Calculated properties

La2W4SiGe3C2 (I4mm), +1.6% strain along [110], no Poisson relaxation
functional: DFT (r2SCAN)
remark: without LO-TO splitting
top zone-centre optical mode: 729 cm^-1

Zr2Pt3Al (R-3m)
functional: DFT (PBEsol)
in-plane ρλ product: 12.79 10⁻¹⁶ Ω m²
ρ0 × λ (∥ c): 12.58 10⁻¹⁶ Ω m²
Voigt-Reuss-Hill Poisson ratio ν_VRH: 0.324
polycrystalline longitudinal elastic wave velocity vl: 4.896 km/s
S-wave velocity of the polycrystalline material: 2.500 km/s
ΘD (elastic): 325.8 K

SrLa2Se2F4 (I4/mmm)
functional: DFT (PBEsol)
cell volume per atom: 19 A^3/atom

Ba2PI (R3m)
functional: r2SCAN+D3(BJ)
theoretical bandgap: 1.7 eV

Au3Cu (Pm-3m), -3% uniaxial strain along [111]
functional: hybrid DFT (HSE06)
cell volume per atom: 16 A^3/atom
observed: unstrained Au3Cu (Pm-3m): volume 15.58 Å³/atom (diffraction)

CaHgF4 (P4/mmm)
functional: HSE12s
absorption edge at α = 10 μm⁻¹: 6.230 eV
reflectance (589 nm): 4.763 %
n(589 nm): 1.558
optical extinction coefficient at a wavelength of 589 nm: 0.000
n(193 nm): 1.881
optical extinction coefficient at a wavelength of 193 nm: 0.215

MgCu2SiTe4 (I-42m)
functional: DFT (PBEsol)
frequency of the lowest Γ-point optical mode (negative values denote imaginary frequencies): 44.02 cm^-1

HgAu5Cu2 (I4/mmm)
functional: MACE-MPA-0 (machine-learned potential)
cell volume per atom: 17 A^3/atom